IrP2O5 in P1 by r2SCAN+rVV10 => calculated energy gap 0.00 eV
tetragonal RbNa(NO3)2 in I-42d by r²SCAN => formation energy per atom -0.97 eV/atom
cubic cesium sulfide in Fm-3m by r²SCAN => rigidity modulus 6 GPa, tensile modulus 16 GPa
rhombohedral Mg3IrO6(01-15) slab in R3 by r²SCAN (remark: may be polar) => surface energy per unit area 1.53 J/m^2
cubic indium oxide by r2SCANh => cell volume per atom 13.0 Å³/atom; vs measured: volume 12.94 Å³/atom (diffraction)
HfMn4Si3 in Cmcm, element: N by the filling of voids (a learned potential's choice of filling) => incorporated N content x (atoms/f.u.) 1
monoclinic Co2Hf2NbN5 in C2/m by r²SCAN => highest magnetic moment on any atom 1.89 Bohr magnetons, magnetisation μ0M 0.00 T, energy by which FM order is favored over the best competing order -39 meV per magnetic atom
monoclinic Li2Cr2B4O9(OH)3 in Pc by r2SCAN+U => magnetic moment 0.00 μ_B/atom
orthorhombic PoTeSe in Pmn21 by rev-vdW-DF2 => formation energy per atom 0.01 eV/atom
MnTcO3 in R3c by r2SCAN+U => highest magnetic moment on any atom 4.11 Bohr magnetons, magnetisation μ0M 0.00 T, energy by which FM order is favored over the best competing order -166 meV per magnetic atom
KTlBiF6 in Cmmm, (041) surface by r²SCAN => surface energy per unit area 0.26 J/m^2
trigonal HfZnP in P3m1 by r2SCAN+rVV10 => cell volume per atom 17.4 Å³/atom